PbZrO3 (Pbam): theory against experiment

Static dielectric constant: calculated: r2SCANh 99.5; r2SCAN 99.7; HSE06 113.7 | measured: 80 (ceramic, 298 K, small alternating voltage); 110 (ceramic, 293 K, at 1 MHz); 200; 220 (ceramic, dielectric measurement)
Density: calculated: BEEF-vdW 7.77 g/cm³; PBE0 8.03 g/cm³; HSE06 8.03 g/cm³; r2SCANh 8.04 g/cm³; r2SCAN 8 g/cm³ | measured: 8.3 g/cm³
Volume: calculated: HSE06 14.33 Å³/atom; PET-OMat-S (machine-learned potential) 14.68 Å³/atom; r2SCAN 14.38 Å³/atom; PBEsol 14.13 Å³/atom; BEEF-vdW 14.81 Å³/atom; r2SCANh 14.3 Å³/atom; PBE0 14.33 Å³/atom; SevenNet-0 (machine-learned potential) 14.92 Å³/atom | measured: 14.25 Å³/atom (300 K, diffraction)
Bulk modulus: calculated: r2SCAN 125 GPa | measured: 102 GPa; 154 GPa (orthorhombic (I), Birch-Murnaghan fit with K' fixed at 4, high-pressure X-ray diffraction)
Electronic dielectric constant: calculated: r2SCAN shifted to the HSE06 gap 5.39; r2SCAN 5.65; HSE06 5.25; r2SCANh 5.32 | measured: 4.8